Crystal; Symmetry; Case; Theory; Calculated energy gap [eV]; expt.
Ga3AsSb2; #44; -; LAK; 0.66; -
La2NF2Br; #187; -; WC; 1.83; -
gallium monoarsenide (GaAs); #166; -; HSE06@PBE; 0.74; GaAs (zincblende, F-43m): band gap = 1.42 eV (297 K, earlier measurement quoted from literature)
SnGe6C; #156; uniaxial strain ∥ [0001]: +1%; PBEsol; 0.00; -
LaMnAl2; #123; -; LAK; 0.00; -
Sn2GeSeTe2; #164; -; PBE0; 0.89; -
TaNbRu2; P4/mmm; +2.25% biaxial strain in the (001) plane, other dimensions held; PBEsol+SOC; 0.00; -
LaLuAl2O6; #146; -; optB88-vdW; 5.28; -
HfTaC2; P4/mmm; -; revPBE; 0.00; -
Ge5HfN8; #6; -; revPBE; 1.45; -
GaAl2As3; #156; -; PBE; 0.94; -
germanium(II) selenide (GeSe); -; atomically thin sheet, ε_xx = +3%, other strain components zero, x ∥ shortest lattice vector; HSE06; 1.39; -